- Y2Cu2Ge3 in #63: DFT (r2SCAN) density 6.66 g/cc, E_compound − E_competing phases 11 meV atom⁻¹, cohesive energy per atom 4.63 eV/atom, Fermi-level density of states 0.38 per eV per atom
- Cd2ZnSe3 in #44: HSEsol total magnetic moment per atom 0.0 μ_B/atom
- SrCoGa4 in #51: DFT (r2SCAN) shear modulus of elasticity 40 GPa, Young's modulus E 100 GPa
- Cd2Zn2TeSe3 in #5: r²SCAN with independent particles and HSE06's gap, where absorption reaches 1 per μm threshold energy hν for an absorption coefficient of 1 per micron 1.85 eV
- HfSnO4 in #65: Kwant, on bands from HSE06 with spin-orbit coupling (remark: or more) zero-bias tunneling resistance 5 log₁₀ of Ω cm²
- hexagonal ZnTe in #186: HSE06, with r²SCAN's spin-orbit correction calculated photodiode Eg 1.91 eV
- Ca2LaN in #166: Meep, on r²SCAN extinction ratio of the wire-grid polarizer at 365 nm 10.9 dB, TM transmittance of the wire grid at 365 nm 66 %
- AgIn5Se8 in P-42m: rev-vdW-DF2 volume per atom 29 Å³/atom; vs observed: volume = 27.86 Å³/atom (diffraction)